Calculated properties

We ran MACE-MPA-0 (machine-learned potential) on HfSn3Se4S4 (R-3m) (2 + 2 superlattice) and found that its shear modulus (VRH average) is 19.21 GPa, its E_Hill is 47.76 GPa, its C11 is 61.96 GPa, its C12 is 18.99 GPa, its C13 is 13.25 GPa and its C33 is 64.12 GPa.

We ran PBEsol on MgCdHg2Te4 (magnesium cadmium mercury telluride) (Pm, #6) (1/1 SL) and found that its volume per atom is 34 A^3/atom.

When CdMg3S2Se2 (Cm, #8) (1/1 SL) is calculated with r2SCAN, the average electron effective mass is 0.24 m₀.

We ran PBE+D3(BJ) on ordered Hf0.5Zr0.5S2 (P-3m1, #164) (4/4 SL) and found that its volume per atom is 22 A^3/atom.

When CHf2N (P-6m2, #187) is calculated with LDA (remark: doubtful: it includes the strain energy of another functional's geometry), the ΔEf is -1.4 eV per atom.

We ran PBE on Y2TaNbO8 (yttrium tantalum niobium oxide) (P2, #3) (1/1 SL) and found that its calculated energy band gap is 3.6 eV.

We ran MACE-MPA-0 (machine-learned potential) on Pt2Pd3 (Immm) and found that its volume per atom is 15 A^3/atom.

We ran MACE-MPA-0+D3(BJ) (machine-learned potential) on ordered Hf0.5Zr0.5Cl4 (P2, #3) (1/1 SL) and found that its shear modulus (VRH average) is 7.34 GPa, its E_Hill is 18.65 GPa, its highest phonon frequency at q = 0 for the cell used in the calculation is 388.2 cm-1 and its Poisson's ratio from the Hill-averaged bulk and shear moduli is 0.271.

When InGaO3 (indium gallium oxide) (R3c, #161) is calculated with HSE06@PBE, the calculated energy band gap is 3.0 eV. In experiments on InGaO3 (β-Ga2O3 type, C2/m), the band gap is 3.3 eV (approximate).

We ran SevenNet-l3i5 (machine-learned potential) on SrZnF4 (P4/mmm) and found that its volume per atom is 14 A^3/atom. When SrZnF4 (I41/a) is measured, the volume is 14.42 Å³/atom (diffraction).

When an ultrathin sheet of SeTeW (2L, θ = 180°, Te atop Se) is calculated with PBE+D3(BJ) (remark: doubtful), the E_vac − E_CBM is 4.4 eV.

When a sheet of InGaS2 is calculated with PBE+D3 (remark: doubtful), the ionization potential is 6.2 eV.